Q: What does derived from DFT (r2SCAN) give for Bi3ScO6 [R-3]?
A: The band gap of the r2SCAN run from which G0W0 starts is 2.80 eV.

Task: estimate the r2SCAN result for ordered Sr0.5Ca0.5O2 [C2/m].
Answer: density 4.09 g/cm³, energy above competing phases 53 meV/atom and cohesive energy 4.62 eV/atom

Q: What does r2SCAN+rVV10 give for monoclinic CsSnCl3?
A: The energy of formation is -1.7 eV per atom.

Q: What does r2SCAN give for Ba2Au17 [R-3m]?
A: The density is 15.52 g/cm³, the cohesive energy is 3.59 eV/atom and the states at Fermi level is 0.184 per eV per atom.

Q: What does r2SCAN give for ScIr2Sn2 [Pmmn]?
A: The density is 11.46 g/cm³, the energy above competing phases is 24 meV/atom, the cohesive energy is 5.58 eV/atom and the states at Fermi level is 0.27 per eV per atom.

Q: What does r2SCAN give for ordered Cd0.2Zn0.8S [P3m1]?
A: The shear modulus is 30 GPa and the Young's modulus is 78 GPa.

Q: What does r2SCAN+rVV10 give for Hf15SiO32 [P-4m2]?
A: The shear modulus is 65 GPa and the Young's modulus is 176 GPa.

Q: What does r2SCAN give for MgSbF5 [P21/c]?
A: The volume is 14 Å³ per atom.

Task: estimate the r2SCAN+rVV10 result for chalcopyrite LiInSe2 [I-42d].
Answer: bulk modulus 36 GPa

Task: estimate the r2SCAN result for SrP3 [C2/m].
Answer: shear modulus 30 GPa and Young's modulus 74 GPa

Task: estimate the r2SCAN+rVV10 result for In2AsP [P-4m2].
Answer: density 5.20 g/cm³, energy above competing phases 5 meV/atom and cohesive energy 3.33 eV/atom

Task: estimate the r2SCAN result for Th3Bi2N2 [I4/mmm] (remark: the magnetic order is undecided).
Answer: largest atomic moment 0.13 μB, magnetisation 0.01 T, size of the spin polarisation at Fermi level 44 % and lead of parallel spins over the best other order 0.0 meV per magnetic atom

Experiment gives Sr2CuO3 (single-chain cuprate, Immm) a band gap of 1.5 eV.
Q: What does PBEsol+DMFT at 600 K with a fixed double counting, paramagnetic give for Sr2CuO3 [Immm] (double counting: fixed, bands: pbesol, kelvin: 600)?
A: The paramagnet's gap by DMFT is 0.0 eV, the mass enhancement by DMFT is 2.18, the electronic heat capacity coefficient γ by DMFT, per formula unit is 3.9 mJ/(mol K²), the paramagnet's largest lasting local moment along one axis by DMFT is 0.25 μB and the largest instantaneous local moment along one axis by DMFT is 0.79 μB.

Q: What does r2SCAN give for ordered Hg0.25Zn0.75Te [Pmn21]?
A: The energy of formation is -0.5 eV per atom.

Task: estimate the HSE06 result for Ba3La4O9 [R3].
Answer: computed band gap 4.4 eV

Q: What does r2SCAN give for Fe13Si2 [P-1]?
A: The volume is 12 Å³ per atom.

Q: What does AFQMC on cohesion (with the RPA's size correction) give for Ba2ZrS4 [I4/mmm]?
A: The cohesive energy by AFQMC is 5.31 eV per atom and the share of the cohesive energy that comes from correlation is 31 %.

Q: What does r2SCAN give for a (10-10) slab of MnOs3 [P63/mmc]?
A: The work function is 4.8 eV.

Task: estimate the the RPA on a reaction (on r2SCAN's orbitals) result for CuGa3P2Se2 [P-4m2].
Answer: energy to give off solid Se by the RPA 1.06 eV per Se atom

Q: What does r2SCAN give for a (3 1 0) slab of CaTh3N4 [Pm-3m]?
A: The surface energy is 1.4 J/m².

When ZnIn2Se4 (I-4) is measured, the volume is 26.60 Å³/atom (diffraction).
Task: estimate the AFQMC on the volume (with the RPA's size correction) result for defect chalcopyrite ZnIn2Se4.
Answer: bulk modulus by AFQMC 40.2 GPa, volume by AFQMC 26.61 Å³ per atom and correction by AFQMC to the volume -3.1 %

Task: estimate the r2SCAN result for La2C2Te [C2/c].
Answer: net moment 0.0 μB per atom

Task: estimate the r2SCAN result for TaFeB3 [Cmcm].
Answer: density 10.22 g/cm³, energy above competing phases 37 meV/atom, cohesive energy 6.77 eV/atom and states at Fermi level 0.29 per eV per atom

Task: estimate the r2SCAN result for VCrGeC [P-3m1].
Answer: bulk modulus 172 GPa